Simulation summary

CuSc3SiS7 (space group P63) | an optimally tuned hybrid (PBE-based) | tuned share of exact exchange at short range 27.8 % | spread of the Wannier function that it's tuned on 2.55 Å²
AcTiO3 (space group R-3c) | r2SCAN meta-GGA | formation energy -3.51 eV/atom
PrAlSi (space group I41md) | GGA-PBE (remark: 4f moments left out) | magnetic moment 0.00 μB/atom
TaTeI (space group R3m) | r2SCAN meta-GGA | volume 28.9 Å³/atom
Zr5B6H4 (space group R-3m) | GGA-PBE | bulk modulus 195 GPa
Cs5TlTe3 (space group Cm) | GGA-PBE | magnetic moment 0.00 μB/atom
HgTl2Te (space group I4/mcm), non-spin-polarized | r2SCAN meta-GGA | formation energy -0.22 eV/atom
RbFeCrSe2 (space group I-4m2) | HSE06 hybrid DFT | calculated band gap 1.17 eV
CaCd(SeO3)2 (space group P21/c) | r2SCAN meta-GGA | density 4.46 g/cm³ | cohesive energy 4.04 eV/atom
LaLu3O6 (space group Pmc21) | GGA-PBE | magnetic moment 0.00 μB/atom
NaHgBi (space group P63/mmc) | r2SCAN meta-GGA | calculated band gap 0.00 eV
BeMoF6 (space group R-3) | r2SCAN+U (remark: the magnetic order is undecided) | largest atomic moment 1.13 μB | magnetisation 0.27 T | lead of parallel spins over the best other order 0.0 meV per magnetic atom
KPrS2 (space group R-3m) | HSEsol (remark: 4f levels left out) | calculated band gap 3.02 eV
LaTiNbO6 (space group C2) | GGA-PBE | formation energy -3.10 eV/atom
Li2MnSb (space group Fm-3m) | GGA-PBE | magnetic moment 1.10 μB/atom
NiCr2O4 (space group Fd-3m) | r2SCAN meta-GGA | magnetic moment 0.00 μB/atom [experiment: saturation moment per atom = 0.043 μB (spinel)]
Mn3Fe (space group P63/mmc) | GGA-PBE | volume 10.6 Å³/atom
Cs2Cu2TiSe4 (space group P42/mcm) | HSEsol | magnetic moment 0.00 μB/atom
defect chalcopyrite CdIn2Te4 | r2SCAN meta-GGA | density 5.56 g/cm³ | energy above competing phases -18 meV/atom | cohesive energy 2.65 eV/atom [experiment: density = 5.9 g/cm³ (defect chalcopyrite)]
HfCo3Be2 (space group P6/mmm) | r2SCAN meta-GGA | formation energy -0.24 eV/atom
Li3BO3 (space group Pc) | a learned potential, on a structure that the potential relaxed and DFT didn't | volume by a learned potential, on a structure that it relaxed and DFT didn't 9.00 Å³ per atom | formation energy by a learned potential, on a structure that it relaxed and DFT didn't -2.472 eV per atom | energy above rivals by a learned potential, on a structure that it relaxed and DFT didn't 67 meV per atom [experiment: Li3BO3 (P21/c): volume = 8.74 Å³/atom (diffraction)]
orthorhombic YMnO3 | PBE+U | formation energy -2.94 eV/atom
AgMgZnF7 (space group P1) | HSE06 hybrid DFT | calculated least direct gap 3.00 eV
Cs2Co2O5 (space group C2/m) | r2SCAN+U | density 4.43 g/cm³
Cs2Ca3Ge8 (space group C2/m) | r2SCAN meta-GGA | volume 29.8 Å³/atom
ordered Na2Se0.75S0.25 (space group I4/mmm) | r2SCAN meta-GGA | formation energy -1.26 eV/atom
MoNBr (space group C2/m) | r2SCAN meta-GGA | largest atomic moment 0.76 μB | magnetisation 0.00 T
Sr4ZnTiOs2O12 (space group P-1) | r2SCAN meta-GGA | formation energy -2.48 eV/atom
A7 P | GGA-PBE | calculated band gap 0.00 eV [experiment: P (black phosphorus (orthorhombic), Cmce): band gap = 0.33 eV (4.4 K, scanning tunneling spectroscopy)]
Ba3Ag2AuBi3 (space group P-62m), non-spin-polarized | r2SCAN meta-GGA | volume 33.3 Å³/atom
KGd2CuS4 (space group Cmcm) | r2SCAN+rVV10 | shear modulus 34 GPa | Young's modulus 85 GPa
Sr2LuO2(BO3) (space group Pm) | HSE06 hybrid DFT | magnetic moment 0.00 μB/atom